Computed values

formula & symmetry & system & theory & remark & result & experimental value \\
\hline
MoTiN & I$\bar{4}$m2, tetragonal & - & optB88-vdW & - & electronic density of states near the Fermi level (within about 0.2 eV) 0.544 states/eV per atom & - \\
SiSn & F$\bar{4}$3m, cubic & (110) slab, 8.6 Å film, hydrogen-capped & DFT (PBEsol) & doubtful: it includes the strain energy of another functional's geometry & E$_{surf}$ with the bulk solid and H$_2$ molecules as reference states 0.299 J/m² & - \\
GeSi$_2$O$_6$ & C2, monoclinic & neutral point defect $\mathrm{V_{Ge}}$, 36-atom cell, from the pure elements & MACE-MPA-0 (machine-learned potential) & - & E$_{form}$ 12.41 eV & - \\
CdCaCl$_4$ & C2/m, monoclinic & nanosheet, 1 layer & PBEsol+D3(BJ) & - & conduction band minimum below the vacuum level 4.04 eV & - \\
W3MoSe6Te2 & Pm & - & HSE06@PBE & - & calculated band gap E$_g$ 1.21 eV & - \\
rutile germanium dioxide & - & (100) slab, 4.5 Å film & DFT (PBE) & - & surface formation energy 0.74 J/m² & - \\
MoNbSe$_2$Te$_2$ & P$\bar{6}$m2, hexagonal & neutral point defect $\mathrm{Te_{Se}}$, 24-atom cell & rev-vdW-DF2 & - & electronic density of states near the Fermi level (within about 0.4 eV) 0.466 states/eV per atom & - \\
TaSi$_2$ (tantalum disilicide) & P3$_1$12, trigonal & neutral point defect $\mathrm{H_{i}}$, 27-atom cell & DFT (PBE) & - & largest displacement magnitude among host-lattice atoms 0.143 Å & - \\
Mg$_4$K$_4$Sb$_3$As & I4mm, tetragonal & - & DFT (PBEsol) & - & bulk modulus B$_0$ 25 GPa & - \\
InKS$_2$ & R$\bar{3}$m, rhombohedral & (11$\bar{2}$0) slab, 3.9 Å film & PBE0@PBE & - & calculated E$_g$ (direct) 4.484 eV & - \\
Zn$_4$Li$_4$As$_3$P & P$\bar{4}$3m, cubic & - & WC & doubtful: it includes the strain energy of another functional's geometry & mixing energy relative to LiZnP and LiZnAs in the F$\bar{4}$3m structure 3.391 meV per atom & - \\
TiZrN$_2$ & Pmmn, orthorhombic & - & r2SCAN+rVV10 & - & electronic density of states near the Fermi level (within about 0.2 eV) 0.366 states/eV per atom & - \\
TiGeN$_2$O & Cc, monoclinic & - & DFT (PBEsol) & - & harmonic average of the effective mass of holes over crystal directions 1.845 mₑ; Hill shear modulus 37.90 GPa; VRH-averaged elastic modulus E 98.58 GPa; Hill-averaged Poisson ratio 0.300; longitudinal sound velocity v$_l$ (polycrystalline) 6.122 km/s; transverse acoustic velocity v$_T$ in polycrystalline form 3.269 km/s & - \\
La2TeI2 & R-3m & - & r2SCAN+D3(BJ) & - & electronic density of states near the Fermi level (within about 0.2 eV) 0.456 states/eV per atom & - \\
RuAl2 & I4/mmm & Fe substituting for Ru, under -0.5% of biaxial strain in the (001) plane, 1 in 9 & rVV10 & - & calculated energy of the lowest unoccupied state relative to the highest occupied state 0.000 eV & - \\
InTlP$_2$S$_7$ & C2, monoclinic & point defect $\mathrm{Ge_{P}}$, 1 in 6 & PET-OMat-S (machine-learned potential) & - & substitution energy E$_{sub}$ 0.61 eV & - \\
fcc zirconium & - & (111) slab, 12.9 Å film & DFT (PBEsol) & - & mean nearest-neighbour (NN) spacing 3.070 Å; separation of the film's two opposite outermost atomic planes 10.08 Å; shortest interatomic distance d$_{min}$ 3.048 Å & - \\
TiTaSi4 & Amm2 & - & r2SCAN+SOC & doubtful: it includes the strain energy of another functional's geometry & formation energy -0.40 eV/atom & - \\
Mo$_2$Re$_2$S$_3$Se$_2$Te$_3$ & Cm, monoclinic & - & PBE+D3(BJ) & - & formation energy -0.39 eV/atom & - \\
Ga$_2$TeSe & P3m1, trigonal & nanosheet, 1 layer & HSE06@PBE & - & calculated band gap E$_g$ 1.90 eV & GaTe0.5Se0.5 (alloy, monoclinic, C2/m): band gap 1.8 eV (nanostructure, photoluminescence) \\
PtZrSi$_2$ & Pmn2$_1$, orthorhombic & - & MACE-MPA-0 (machine-learned potential) & without LO-TO splitting & highest-frequency Γ mode without LO–TO splitting 315 1/cm & - \\
CrAgP$_2$Se$_6$ & C2, monoclinic & nanosheet, 2 layers & rev-vdW-DF2 & doubtful & harmonic average of the effective mass of holes over crystal directions 1.179 mₑ & - \\
CuGaS$_2$ (copper gallium sulfide) & P3m1, trigonal & (11$\bar{2}$0) slab, 7.5 Å film & DFT-LDA & doubtful: it includes the strain energy of another functional's geometry & surface formation energy 0.46 J/m² & - \\
HgCdSTe & R3m, rhombohedral & point defect $\mathrm{Bi_{Te}}$, 1 in 7 & DFT (PBEsol) & - & substitution energy E$_{sub}$ 1.60 eV & - \\
D022 vanadium trialuminide & - & (100) slab, 7.5 Å film & DFT (PBEsol) & - & work function φ 4.51 eV & - \\
Hg$_2$SeS & P$\bar{4}$m2, tetragonal & - & DFT-LDA & - & mixing energy relative to HgSe and HgS in the F$\bar{4}$3m structure 4.891 meV per atom & - \\
AlScY$_2$N$_4$ & R$\bar{3}$m, rhombohedral & - & SevenNet-0 (machine-learned potential) & - & formation energy -1.54 eV/atom & - \\
CoIrSi$_4$ & P4/mmm, tetragonal & (101) slab, 9.6 Å film & DFT (PBE) & doubtful: the cell's symmetry or starting geometry may have kept it from a lower structure & mean nearest-neighbour (NN) spacing 2.329 Å; separation of the film's two opposite outermost atomic planes 7.856 Å; shortest interatomic distance d$_{min}$ 2.273 Å & - \\
CoNiGeSi & Pmn21 & neutral Si-on-Ni antisite, 32-atom cell, from the pure elements & r2SCAN meta-GGA & doubtful: it includes the strain energy of another functional's geometry & E$_{form}$ 2.00 eV & - \\
Zn4Te3S & P-43m & neutral S interstitial, 32-atom cell & HSE06@PBE & - & calculated largest energy gap near the Fermi level 2.200 eV; calculated energy of the lowest unoccupied state relative to the highest occupied state 2.200 eV & - \\
rock salt barium telluride & - & point defect $\mathrm{Sb_{Te}}$, 1 in 16 & r2SCAN+D4 & - & calculated largest energy gap near the Fermi level 1.510 eV; calculated energy of the lowest unoccupied state relative to the highest occupied state 0.000 eV & - \\
AlInSb$_2$ & R3m, rhombohedral & (11$\bar{2}$0) slab, 9.0 Å film & DFT (PBEsol) & - & conduction band minimum below the vacuum level 4.04 eV & - \\